ZrCdZn2 (F-43m)
functional: PET-OMAD-S (machine-learned potential)
arithmetic mean of the Voigt and Reuss shear moduli: 18.14 GPa
polycrystalline Young's modulus (Hill): 51.22 GPa
C11: 109.3 GPa
C12: 90.67 GPa
C44: 28.30 GPa
Poisson's ratio (Voigt–Reuss–Hill average): 0.412

CaPt3Cu2 (P6/mmm), constrained to the BaPt3Cu2 lattice
functional: DFT (PBEsol)
Drude plasma energy ħω_p averaged over directions: 3.843 eV
Drude plasma frequency for light polarized in the basal plane: 3.726 eV
c-axis Drude plasma frequency: 4.066 eV
(ρλ)_avg over directions: 15.85 10⁻¹⁶ Ω m²
resistivity–mean free path product in the basal plane: 15.92 10⁻¹⁶ Ω m²
ρλ product along [001]: 15.72 10⁻¹⁶ Ω m²

HfAlC2 (P4/mmm)
functional: r2SCAN meta-GGA
electronic density of states near the Fermi level (within about 0.2 eV): 0.581 states/eV per atom
avg. Fermi velocity v_F: 4.593 10⁵ m/s
arithmetic mean of the Voigt and Reuss shear moduli: 117.1 GPa
polycrystalline Young's modulus (Hill): 297.0 GPa
C11: 391.4 GPa
C12: 146.8 GPa

chalcopyrite CuGaS2 (I-42d)
functional: HSE06 hybrid DFT
remark: without LO-TO splitting
maximum zone-center phonon frequency (no LO-TO splitting): 364 cm^-1
lab value: highest zone-centre phonon 372 cm⁻¹ (chalcopyrite, Raman spectroscopy)

CrCu3As2 (P-4m2)
functional: MS-B86bl
atomic volume: 14.1 Å3/atom

Sc4S (R-3m), at 0.5 GPa
functional: HISS
atomic volume: 22.8 Å3/atom

CdCu (P-6m2)
functional: HSE06 hybrid DFT
calculated band-gap energy: 0.00 eV

MgCdZn4Se4STe (P1)
functional: WC
remark: doubtful: it includes the strain energy of another functional's geometry
formation energy per atom: -0.71 eV per atom